DFT-PBEsol gives Ti3Se4Br2 in C2/m a volume of 22.0 Å³ per atom.
DFT-r2SCAN predicts that actinium copper silicide (Ac3Cu4Si4) in No. 139 has a volume of 20.7 Å³ per atom.
DFT-r2SCAN gives yttrium bismuth oxide (Y3Bi5O12) in No. 42 a volume of 16.7 Å³ per atom.
Measurements on TiN (Fm-3m) find a volume of 9.49 Å³/atom (diffraction). DFT-PBEsol predicts that rocksalt TiN in No. 225 has a volume of 9.3 Å³ per atom.
DFT-r2SCAN gives Ba5BiMo4O8F21 in No. 1 a volume of 15.1 Å³ per atom.
r2SCAN+rVV10 predicts that MgSc2HfTe6 in I41/amd has a volume of 31.8 Å³ per atom.
r2SCAN+rVV10 gives Sc2Se2S in No. 166 a volume of 22.9 Å³ per atom.
DFT-r2SCAN gives Nd6O7Se2 in No. 164 a volume of 18.1 Å³ per atom.
DFT-r2SCAN predicts that neodymium aluminum oxide (Nd15Al16O48) in No. 155 has a volume of 10.7 Å³ per atom.
DFT-r2SCAN predicts that Li2Ba4Si4O12Te in No. 121 has a volume of 18.8 Å³ per atom.
DFT-r2SCAN predicts that gadolinium gallium hafnium nitride (Gd2GaHf3N3) in No. 12 has a volume of 15.9 Å³ per atom.
DFT-r2SCAN predicts that barium thallium phosphide (Ba3Tl2P4) in No. 15 has a volume of 31.1 Å³ per atom.
DFT-r2SCAN predicts that rhodium platinum antimonide (RhPt3Sb4) in No. 10 has a volume of 20.4 Å³ per atom.
DFT-r2SCAN gives calcium cadmium oxide (Ca7CdO8) in No. 225 a volume of 13.7 Å³ per atom.
When NbIrSi (Pnma) is measured, the volume is 14.76 Å³/atom (diffraction). DFT-r2SCAN predicts that niobium iridium silicide (NbIrSi) in No. 216 has a volume of 17.3 Å³ per atom.
r2SCAN+rVV10 gives praseodymium nickel antimonide (Pr2NiSb2) in No. 122 a volume of 27.0 Å³ per atom.
DFT-r2SCAN predicts that barium cerium copper oxide (Ba2CeCu4O8) in No. 65 has a volume of 13.6 Å³ per atom.
DFT-r2SCAN predicts that molybdenum chromium aluminum silicide (MoCrAl3Si) in No. 5 has a volume of 14.4 Å³ per atom.
DFT-r2SCAN gives LiBaMgAlSiN4 in No. 82 a volume of 12.3 Å³ per atom.
DFT-r2SCAN predicts that barium ruthenium oxide (BaRuO4) in No. 14 has a volume of 17.2 Å³ per atom.
r2SCAN+rVV10 predicts that SiOS3 in No. 1 has a volume of 23.9 Å³ per atom.
DFT-r2SCAN gives Ag2TeO4 in No. 60 a volume of 13.9 Å³ per atom.
DFT-r2SCAN gives LiScSi in F-43m a volume of 20.6 Å³ per atom.
DFT-r2SCAN gives nickel beryllium germanide (Ni5BeGe3) in No. 193 a volume of 11.3 Å³ per atom.
DFT-HSE06 gives Mg2Zn2(NH2)3F5 in No. 1 a volume of 13.7 Å³ per atom.
DFT-r2SCAN gives niobium silicide (NbSi) in No. 63 a volume of 15.3 Å³ per atom.
DFT-PBEsol predicts that platinum germanide (Pt11Ge6) in No. 38 has a volume of 15.8 Å³ per atom.
r2SCAN+U gives WTeO6 in No. 148 a volume of 12.1 Å³ per atom.
DFT-r2SCAN predicts that ZnGa2GeP4 in No. 82 (nonmagnetic calculation) has a volume of 20.1 Å³ per atom.
DFT-r2SCAN predicts that copper molybdenum telluride (Cu2MoTe4) in No. 121 has a volume of 29.0 Å³ per atom.
DFT-HSE06 gives lanthanum iridium oxide (La7IrO12) in No. 148 a volume of 16.6 Å³ per atom.
DFT-r2SCAN predicts that CaAl2S4 in I422 has a volume of 22.0 Å³ per atom.